Computed values

We ran HISS+SOC on Ba1 O3 Sb1 (R-3, #148) ((11-20) plane strained biaxially by -2.25%) and found that its volume is 14.6 Å^3/atom.
When B2 Cl1 F1 Se2 (Amm2, #38) is calculated with r²SCAN+D3(BJ), the volume is 23.2 Å^3/atom.
We ran DFT (r2SCAN) on AuPdCuSn (I-4m2) and found that its theoretical density is 12.37 g/cm³, its mean distance to the closest neighbouring atom is 2.806 Å, its unit-cell parameter a is 4.163 Å, its unit cell dimension c is 7.527 Å and its Au-site bond length averaged over the 12 nearest neighbours is 2.852 Å.
When BeZn4S4Te (R3m) is calculated with DFT (r2SCAN), the CBM effective mass is 0.21 m_0.
We ran MACE-MPA-0 (machine-learned potential) on Be1 Cd2 S2 Se2 Zn1 (Pm, #6) and found that its VRH shear modulus G is 22.98 GPa, its VRH Young's modulus is 60.78 GPa, its largest normal-mode wavenumber at the simulation cell's Brillouin-zone center is 480.7 cm⁻¹, its Poisson's ratio (Voigt–Reuss–Hill average) is 0.322, its longitudinal acoustic velocity (polycrystalline average) is 4.332 km s⁻¹ and its polycrystalline transverse sound velocity is 2.219 km s⁻¹.
In the lab, unstrained GaTaO4 (P2/c) shows a band gap of 4.61 eV (powder, diffuse reflectance). We ran GW (G0W0 from PBE) on gallium tantalate (Cmmm, #65) ([100] axis strained uniaxially by +2%) and found that its computed E_gap is 3.36 eV.
When Al2Ga2NAs3 (Pmm2) is calculated with optB88-vdW, the computed E_gap is 0.00 eV.
We ran PBEsol+D3(BJ) on Cs2 F4 Sr1 (I4/mmm, #139) ((001) plane strained biaxially by -1%) and found that its strain-induced change in total energy is 1.375 meV atom⁻¹ and its direction-averaged in-plane stress σ_ip (positive for tension) is -1.061 GPa.
We ran DFT (PBEsol) on Sr3PdAs4 (Immm) and found that its electronic density of states near the Fermi level (within about 0.2 eV) is 0.300 states/eV per atom.
When Mg2S3O (P21) is calculated with BLYP, the volume is 17.4 Å^3/atom.
When Hg3 Se1 Sn1 Te3 (R3m, #160) is calculated with hybrid DFT (HSE06), the computed E_gap is 0.00 eV.
When Ag1 Au2 In2 Sn1 (P-4m2, #115) ((001) plane strained biaxially by -0.75%) is calculated with DFT (r2SCAN), the volume is 23.1 Å^3/atom.
When F6 Ni1 Rh1 (R-3, #148) is calculated with CHGNet 0.3.0 (machine-learned potential), the volume is 12.7 Å^3/atom.
We ran optB86b-vdW on Ca2O2Cl3 (C2/m) (remark: doubtful: it includes the strain energy of another functional's geometry) and found that its E_form is -2.10 eV/atom.
When ordered In₀.₇₅Ga₀.₂₅Se₀.₂₅S₀.₇₅ (Pm, #6) ((001) plane strained biaxially by -3%) is calculated with hybrid DFT (HSE06), the unit-cell parameter a is 4.924 Å, the b lattice parameter is 3.796 Å, the unit cell dimension c is 10.45 Å, the theoretical density is 5.009 g/cm³, the mean distance to the closest neighbouring atom is 2.471 Å and the shortest bond length from Ga to its first coordination sphere is 2.334 Å.
We ran HSE12 on Mo2 Nb1 Si2 (P4/mbm, #127) and found that its computed E_gap is 0.00 eV.
When Pb2Zn2STe2Se (Pm) is calculated with hybrid DFT (HSE06), the E_form is -0.50 eV/atom.
When Cl2 F1 Y1 (C2/c, #15) is calculated with r²SCAN-L, the volume is 20.3 Å^3/atom.
Experiment gives CuGaS2 (I-42d) a band gap of 2.43 eV (chalcopyrite, direct). When chalcopyrite CuGaS2 (I-42d) is calculated with DFT (LDA), the computed E_gap is 0.93 eV.
We ran PBEsol+DMFT on Al1 Ir1 Ti1 W1 (F-43m, #216) and found that its largest long-lived d-shell local moment in the paramagnetic state is 0.526 μ_B, its maximum instantaneous local moment of a d shell is 1.709 μ_B and its quasiparticle mass enhancement 1/Z is 1.289.
When Mg1 Rb1 Sb1 (P4/nmm, #129) (1 GPa) is calculated with DFT (PBEsol) (remark: without LO-TO splitting), the highest-frequency Γ mode without LO–TO splitting is 265 cm⁻¹.
When orthorhombic cesium lead bromide ([010] axis strained uniaxially by -1.6%) is calculated with DFT (r2SCAN), the lowest zone-center optical phonon frequency (negative if imaginary) is 19.13 cm⁻¹, the direction-averaged optical dielectric constant is 3.641 and the long-wavelength index of refraction (isotropic average) is 1.908.
We ran SCAN+rVV10 on Ge1 Hf2 O8 Zr1 (C222, #21) and found that its E_form is -3.33 eV/atom.
When orthorhombic LaInO3 (Pnma) is calculated with r²SCAN+D3(BJ)-ATM, the direction-averaged optical dielectric constant is 4.479 and the long-wavelength index of refraction (isotropic average) is 2.116.
When unstrained SrHfO3 (orthorhombic perovskite, Pnma) is measured, the density is 7.6 g/cm³. When tetragonal strontium hafnate ((001) plane strained biaxially by +2%) is calculated with DFT (r2SCAN), the unit-cell parameter a is 5.858 Å, the unit cell dimension c is 8.216 Å, the theoretical density is 7.400 g/cm³, the mean distance to the closest neighbouring atom is 2.195 Å, the shortest bond length from Hf to its first coordination sphere is 2.054 Å and the first-shell Hf bond distance (max.) is 2.108 Å.
When Cu1 Fe1 S1 (P4/nmm, #129) is calculated with hybrid DFT (HSE06), the C33 is 29.08 GPa, the C44 is 4.42 GPa and the Poisson's ratio (Voigt–Reuss–Hill average) is 0.253.
We ran TM on PdSi2 (Pnnm) and found that its computed E_gap is 0.00 eV.
We ran rev-vdW-DF2 on ordered Ba₀.₂₅Sr₀.₅Ca₀.₂₅Te (P2/m, #10) ((100) plane strained biaxially by +0.5%) and found that its volume is 37.6 Å^3/atom.
Experimentally, Bi2S3 (bismuthinite, Pnma) has a density of 6.78 g/cm³. When bismuth sulfide (R-3c, #167) is calculated with hybrid DFT (HSE06), the unit-cell parameter a is 7.227 Å, the unit cell dimension c is 18.53 Å, the theoretical density is 6.112 g/cm³, the mean distance to the closest neighbouring atom is 2.744 Å, the shortest bond length from Bi to its first coordination sphere is 2.744 Å and the first-shell Bi bond distance (max.) is 2.897 Å.
We ran DFT (r2SCAN) on As1 B2 K1 O6 (R-3, #148) and found that its volume is 11.5 Å^3/atom.
We ran optB88-vdW on CdSnS2 (P4/mmm) and found that its E_form is -0.61 eV/atom.
We ran PBEsol+DMFT on Ge2 Rh1 Ru1 Sr2 (P-4m2, #115) and found that its largest long-lived d-shell local moment in the paramagnetic state is 0.084 μ_B, its maximum instantaneous local moment of a d shell is 1.426 μ_B and its quasiparticle mass enhancement 1/Z is 1.047.